Computed values

| formula | space group | functional | remark | result | experiment |
|---|---|---|---|---|---|
| Fe3CoB4 | Pmm2 | DFT-r2SCAN | - | maximum atomic magnetic moment μ_max 2.02 μB; magnetisation μ_0M 0.47 T; absolute spin polarisation at the Fermi level 22 %; ferromagnetic stabilization energy relative to the lowest competing magnetic order -7 meV per magnetic atom | - |
| Gd3MgH8 | Pm-3m | DFT-r2SCAN | - | maximum atomic magnetic moment μ_max 6.94 μB; magnetisation μ_0M 1.89 T; absolute spin polarisation at the Fermi level 16 %; ferromagnetic stabilization energy relative to the lowest competing magnetic order 22 meV per magnetic atom | - |
| Ni2Mn3O8 | P-1 | DFT-PBE | - | maximum atomic magnetic moment μ_max 2.32 μB; magnetisation μ_0M 0.46 T; ferromagnetic stabilization energy relative to the lowest competing magnetic order -147 meV per magnetic atom | - |
| MoPoCl2 | C2/m | r2SCAN+U+rVV10 | - | maximum atomic magnetic moment μ_max 2.26 μB; magnetisation μ_0M 0.00 T; ferromagnetic stabilization energy relative to the lowest competing magnetic order -27 meV per magnetic atom | - |
| Ba2Fe2Al2H13 | P3m1 | DFT-r2SCAN | the magnetic order is undecided | maximum atomic magnetic moment μ_max 0.23 μB; magnetisation μ_0M 0.06 T; ferromagnetic stabilization energy relative to the lowest competing magnetic order 0.0 meV per magnetic atom | - |
| MnTi2O4 | P41 | r2SCAN+U+rVV10 | - | maximum atomic magnetic moment μ_max 4.00 μB; magnetisation μ_0M 0.43 T; ferromagnetic stabilization energy relative to the lowest competing magnetic order -24 meV per magnetic atom | - |
| Co3Ni3Pt2 | R-3m | DFT-r2SCAN | - | maximum atomic magnetic moment μ_max 2.08 μB; magnetisation μ_0M 1.10 T; absolute spin polarisation at the Fermi level 64 %; ferromagnetic stabilization energy relative to the lowest competing magnetic order 106 meV per magnetic atom | - |
| Sr2CoMnO5 | Pmc21 | DFT-r2SCAN | - | maximum atomic magnetic moment μ_max 3.09 μB; magnetisation μ_0M 0.00 T; ferromagnetic stabilization energy relative to the lowest competing magnetic order -134 meV per magnetic atom | - |
| LiMnF4 | P21/c | DFT-PBE | - | maximum atomic magnetic moment μ_max 3.17 μB; magnetisation μ_0M 0.66 T; ferromagnetic stabilization energy relative to the lowest competing magnetic order 0.0 meV per magnetic atom | - |
| Mn2Ir4P | I4/mmm | DFT-r2SCAN | - | maximum atomic magnetic moment μ_max 3.44 μB; magnetisation μ_0M 0.00 T; absolute spin polarisation at the Fermi level 0.0 %; ferromagnetic stabilization energy relative to the lowest competing magnetic order -211 meV per magnetic atom | - |
| sodium manganese trichloride | R3c | r2SCAN+U | - | maximum atomic magnetic moment μ_max 4.48 μB; magnetisation μ_0M 0.00 T; ferromagnetic stabilization energy relative to the lowest competing magnetic order -26 meV per magnetic atom | - |
| Cu3O4 | Fd-3m | DFT-PBE | - | maximum atomic magnetic moment μ_max 0.63 μB; magnetisation μ_0M 0.00 T; absolute spin polarisation at the Fermi level 0.0 %; ferromagnetic stabilization energy relative to the lowest competing magnetic order -21 meV per magnetic atom | - |
| Ba2LaRuO6 | C2/m | DFT-PBE | - | maximum atomic magnetic moment μ_max 1.50 μB; magnetisation μ_0M 0.00 T; ferromagnetic stabilization energy relative to the lowest competing magnetic order -54 meV per magnetic atom | ordered moment = 1.96 μB (for Ru, give or take 0.1, by neutron diffraction) |
| KMnO2 | Pnma | r2SCAN+U+rVV10 | - | maximum atomic magnetic moment μ_max 3.30 μB; magnetisation μ_0M 0.00 T; ferromagnetic stabilization energy relative to the lowest competing magnetic order -54.1 meV per magnetic atom | - |
| NiCoO2 | P4/mmm | r2SCAN+U | - | maximum atomic magnetic moment μ_max 2.58 μB; magnetisation μ_0M 0.00 T; ferromagnetic stabilization energy relative to the lowest competing magnetic order -88 meV per magnetic atom | - |
| Sr2Mn2CuP2N | Immm | DFT-r2SCAN | - | maximum atomic magnetic moment μ_max 3.55 μB; magnetisation μ_0M 0.00 T; ferromagnetic stabilization energy relative to the lowest competing magnetic order -500.6 meV per magnetic atom | - |
| hexagonal Gd2O2S | P-3m1 | DFT-r2SCAN | - | maximum atomic magnetic moment μ_max 6.86 μB; magnetisation μ_0M 0.00 T; ferromagnetic stabilization energy relative to the lowest competing magnetic order -6 meV per magnetic atom | ordered moment = 6.78 μB (powder, for Gd, 1.8 K, magnetisation plateau above 12 T) |
| Ca2MnO2(OH)3 | P-1 | DFT-HSE06 | - | maximum atomic magnetic moment μ_max 3.26 μB; magnetisation μ_0M 0.00 T; ferromagnetic stabilization energy relative to the lowest competing magnetic order -51 meV per magnetic atom | - |
| AgCoNI3 | P-31m | r2SCAN+U+rVV10 | - | maximum atomic magnetic moment μ_max 2.37 μB; magnetisation μ_0M 0.00 T; ferromagnetic stabilization energy relative to the lowest competing magnetic order -8.4 meV per magnetic atom | - |
| spinel cobalt rhodite | - | DFT-r2SCAN | - | maximum atomic magnetic moment μ_max 2.38 μB; magnetisation μ_0M 0.00 T; ferromagnetic stabilization energy relative to the lowest competing magnetic order -10 meV per magnetic atom | ordered moment = 3.11 μB (cubic spinel, for Co, 4 K, neutron powder diffraction) |
| Co6H | C2/m | DFT-r2SCAN | - | maximum atomic magnetic moment μ_max 1.97 μB; magnetisation μ_0M 1.89 T; absolute spin polarisation at the Fermi level 63 %; ferromagnetic stabilization energy relative to the lowest competing magnetic order 54 meV per magnetic atom | - |
| K3CuCl5 | C2/c | r2SCAN+rVV10 | the magnetic order is undecided | maximum atomic magnetic moment μ_max 0.57 μB; magnetisation μ_0M 0.05 T; ferromagnetic stabilization energy relative to the lowest competing magnetic order 0.0 meV per magnetic atom | - |
| Li2FeCrS4 | P2/m | DFT-r2SCAN | - | maximum atomic magnetic moment μ_max 3.80 μB; magnetisation μ_0M 0.00 T | - |
| CeU2O6 | P3m1 | r2SCAN+U | - | maximum atomic magnetic moment μ_max 1.65 μB; magnetisation μ_0M 0.00 T; ferromagnetic stabilization energy relative to the lowest competing magnetic order -1.1 meV per magnetic atom | - |
| Mn2Ni3Si3 | P63/mcm | DFT-r2SCAN | the magnetic order is undecided | maximum atomic magnetic moment μ_max 3.51 μB; magnetisation μ_0M 0.84 T; absolute spin polarisation at the Fermi level 22 %; ferromagnetic stabilization energy relative to the lowest competing magnetic order 1 meV per magnetic atom | - |
| K2TiIrO6 | Fm-3m | r2SCAN+U | - | maximum atomic magnetic moment μ_max 0.79 μB; magnetisation μ_0M 0.00 T; absolute spin polarisation at the Fermi level 0.0 %; ferromagnetic stabilization energy relative to the lowest competing magnetic order -130.5 meV per magnetic atom | - |
| Cs2ZnMn2Te4 | P42/nnm | r2SCAN+rVV10 | - | maximum atomic magnetic moment μ_max 4.29 μB; magnetisation μ_0M 0.00 T; ferromagnetic stabilization energy relative to the lowest competing magnetic order -89 meV per magnetic atom | - |
| NaMn4O8 | C2/m | r2SCAN+U+rVV10 | the magnetic order is undecided | maximum atomic magnetic moment μ_max 3.32 μB; magnetisation μ_0M 0.36 T; ferromagnetic stabilization energy relative to the lowest competing magnetic order -7 meV per magnetic atom | - |
| KMnVO4 | Cmcm | r2SCAN+U | - | maximum atomic magnetic moment μ_max 3.98 μB; magnetisation μ_0M 0.00 T; ferromagnetic stabilization energy relative to the lowest competing magnetic order -5 meV per magnetic atom | - |
| KCr2P2 | I4/mmm | r2SCAN+rVV10 | - | maximum atomic magnetic moment μ_max 2.44 μB; magnetisation μ_0M 0.00 T; absolute spin polarisation at the Fermi level 0.0 %; ferromagnetic stabilization energy relative to the lowest competing magnetic order -1.3 meV per magnetic atom | - |
| SmTbMn2O6 | Pmn21 | r2SCAN+U+rVV10 | 4f moments left out | maximum atomic magnetic moment μ_max 3.34 μB; magnetisation μ_0M 0.81 T; ferromagnetic stabilization energy relative to the lowest competing magnetic order 4 meV per magnetic atom | - |
| Li9V15O32 | P-1 | r2SCAN+U | the magnetic order is undecided | maximum atomic magnetic moment μ_max 1.43 μB; magnetisation μ_0M 0.25 T; ferromagnetic stabilization energy relative to the lowest competing magnetic order -2 meV per magnetic atom | - |